GGA-PBEsol predicts that Y8Ru2CoNi (P422) has a bulk modulus of 74 GPa.
r²SCAN predicts that TaTi2W3 (P4/mmm) has a cell volume per atom of 16.2 Å³/atom.
GGA-PBEsol gives Al4NP3 (Amm2) a softest optical mode frequency at q = 0 (negative if unstable) of 90.92 cm^-1.
GGA-PBEsol predicts that YWN3 (R3c) has a static εr of 74.7.
HSE predicts that YAlN2 (P3m1) (biaxially strained by -0.5% in the (10-10) plane) has a calculated band gap Eg of 2.88 eV.
SevenNet-0 (machine-learned potential) predicts that MgBi2HfO6 (R3) has a cell volume per atom of 13.8 Å³/atom.
MACE-MPA-0 (machine-learned potential) gives CaSeO4 (I-4) (remark: doubtful: it relaxed to a cell whose proportions differ from the given one's by over 8%) an elastic modulus C44 of 3.04 GPa, a VRH Poisson's ratio of 0.391, a longitudinal sound velocity vl (polycrystalline) of 2.706 km/s, a vt (polycrystal) of 1.144 km/s and a θD from elastic constants of 133.1 K.
PET-OMAD-S (machine-learned potential) gives SnCuS2 (Pmna) (remark: without LO-TO splitting) a highest Γ-point phonon frequency of 274 cm^-1.
AM05 predicts that YCuOTe (P4/nmm) (pressurized to 5 GPa) has a softest optical mode frequency at q = 0 (negative if unstable) of 67.07 cm^-1.
r2SCAN+SOC gives ScCu2In (Fm-3m) (fixed GdCu2In cell) a calculated band gap Eg of 0.00 eV.
r²SCAN gives TiRu2AgAl2 (Cmmm) a density of states within about 0.2 eV of the Fermi energy of 0.524 states/eV per atom, a free-carrier plasma energy averaged over all directions of 4.287 eV and a directionally averaged resistivity–mean free path product of 12.23 10⁻¹⁶ Ω m².
HSE gives Ti3Ag (Pm-3n) (biaxially strained by -1% in the (001) plane) a softest optical mode frequency at q = 0 (negative if unstable) of 125.6 cm^-1.
r2SCAN+D4 gives zinc-blende AlAs (F-43m) (biaxially strained by +1% in the (111) plane) (remark: without LO-TO splitting) a highest Γ-point phonon frequency of 358 cm^-1. When unstrained AlAs (zinc blende, F-43m) is measured, the highest zone-centre phonon is 363 cm⁻¹ (Raman).
HSE predicts that Ca2VN3 (C2/c) has a ρ_calc of 3.385 g/cm^3, an average nearest-neighbor distance ⟨dNN⟩ of 1.970 Å, a lattice constant a of 10.21 Å, a cell length b of 6.568 Å, a cell length c of 5.764 Å and a conventional unit-cell parameter β of 118.5 deg.
TM predicts that Al2B3N5 (Imm2) (+1% biaxial strain in the (001) plane) has an E_strained − E_unstrained of 2.250 meV atom⁻¹ and an average in-plane stress (tensile positive) of 5.046 GPa.
HSE06+BSE gives AgBO2 (C2/c) a refractive index n at 589 nm with electron-hole interaction of 2.008.
GGA-PBEsol predicts that FeAuF6 (R-3) (-0.8% biaxial strain in the (10-10) plane) has a cell volume per atom of 14.5 Å³/atom.
r2SCAN+SOC gives MoNb3C2N2 (P4/mmm) a density of states within about 0.2 eV of the Fermi energy of 0.427 states/eV per atom.
r²SCAN predicts that KIBr2 (R-3m) has a cell volume per atom of 36.8 Å³/atom.
PET-MAD-S 1.6 (machine-learned potential) predicts that InZr3 (I4/mmm) has a cell volume per atom of 22.4 Å³/atom. When InZr3 (Pm-3m) is measured, the volume is 22.18 Å³/atom (diffraction).
GGA-PBEsol gives Ga2SiSe (I-42d) (biaxially strained by -1% in the (100) plane) an E_strained − E_unstrained of 1.348 meV atom⁻¹ and an average in-plane stress (tensile positive) of -0.952 GPa.
r²SCAN predicts that BaFeO3 (Pm-3m) has a density of states within about 0.2 eV of the Fermi energy of 0.131 states/eV per atom, a spin polarization around the Fermi energy of 70.96 % and a largest local spin magnetic moment μ_spin of 3.455 μ_B.
r2SCAN+SOC gives AgTlSiSe4 (I-4) a cell volume per atom of 26.4 Å³/atom.
PBEsol+D3 gives B4P2BiSb (P-4m2) a cell volume per atom of 15.0 Å³/atom.